## V3BiSb [R-3m, rhombohedral]
LDA results
volume: 17.4 Å³ per atom

## Li3PSe4 [I-42m]
PET-OMAD-S+D3(BJ) (machine-learned potential) results
volume: 21.2 Å³ per atom

## Fe2CoNi [P4/mmm]
LDA results
volume: 10.0 Å³ per atom

## Ti3InO6 [R3, rhombohedral]
SevenNet-0 (machine-learned potential) results
volume: 11.5 Å³ per atom

## CdI2-type iron(II) bromide
r2SCAN+rVV10 results
volume: 24.6 Å³ per atom
lab value: volume 25.63 Å³/atom (293 K, diffraction)

## marcasite-type iron diselenide [Pnnm, orthorhombic]
SevenNet-l3i5 (machine-learned potential) results
volume: 16.7 Å³ per atom
lab value: volume 16.58 Å³/atom (diffraction)

## InAl3N2P2 [Pm, monoclinic]
PBE results
volume: 16.6 Å³ per atom

## HfWN2 [P-6m2, hexagonal]
PBEsol results
volume: 10.8 Å³ per atom

## Bi2SSeTe [R3m]
PBE+D3(BJ) results
volume: 29.0 Å³ per atom

## InGa3N4 [P-43m]
GFN1-xTB (tight binding) results
volume: 13.8 Å³ per atom

## Ni2Cu3Au3 [P2/m, monoclinic]
EAM (force field) results
volume: 13.6 Å³ per atom

## rammelsbergite (nickel diarsenide)
PBEsol results
volume: 16.0 Å³ per atom
lab value: volume 16.29 Å³/atom (diffraction)

## MnMoN2 [P63/mmc, hexagonal]
LDA results
volume: 8.8 Å³ per atom

## L10 PdAu
EAM (force field) results
volume: 15.8 Å³ per atom

## MgCdZnO3 [P3m1, trigonal]
PBE results
volume: 11.1 Å³ per atom

## CuBS2 [I-42d]
PET-OMAD-S (machine-learned potential) results
volume: 13.8 Å³ per atom

## MnNiTi2O6 [R3, rhombohedral]
rigid-ion Morse (force field) results
remark: not the ground state
volume: 10.8 Å³ per atom

## bismuth(III) selenide [Pnma, orthorhombic]
PET-OMat-S (machine-learned potential) results
volume: 30.3 Å³ per atom
lab value: volume 28.11 Å³/atom (diffraction)

## L12 lanthanum tristannide [Pm-3m, cubic]
PBE results
volume: 27.9 Å³ per atom
lab value: volume 27.17 Å³/atom (diffraction)

## ZB gallium arsenide
PBE results
volume: 23.7 Å³ per atom
lab value: volume 22.59 Å³/atom (diffraction)

## LiCd [Fd-3m, cubic]
PET-OMAD-S (machine-learned potential) results
volume: 18.0 Å³ per atom

## Al3GaTeSe3 [Cm, monoclinic]
PBE+D3(BJ) results
volume: 26.0 Å³ per atom

## Mg4SnSi3N8 [P3m1, trigonal]
r²SCAN results
volume: 11.5 Å³ per atom

## Pd4S [P-421c]
CHGNet 0.3.0 (machine-learned potential) results
volume: 15.4 Å³ per atom

## ferroelectric LiNbO3 [R3c]
MACE-MPA-0 (machine-learned potential) results
volume: 11.2 Å³ per atom
lab value: volume 10.61 Å³/atom (293 K, diffraction)

## ordered CuCl0.5Br0.5 [Pmc21, orthorhombic]
PBEsol results
volume: 20.1 Å³ per atom

## Pt4Ag4MgPb3 [Pmm2, orthorhombic]
MACE-MPA-0 (machine-learned potential) results
volume: 20.3 Å³ per atom

## cubic perovskite barium metaplumbate
PBEsol results
volume: 15.8 Å³ per atom
lab value: BaPbO3 (C2/m): volume 15.47 Å³/atom (diffraction)

## YAl5N6 [C2/m]
PBE results
volume: 9.6 Å³ per atom

## InB2N3 [Cmc21]
PET-MAD-S 1.6 (machine-learned potential) results
volume: 8.2 Å³ per atom

## NbWS3Se [C2/m]
PBE+D3(BJ) results
volume: 18.7 Å³ per atom

## Ba2ZrSnO6 [Fm-3m]
r²SCAN results
volume: 14.5 Å³ per atom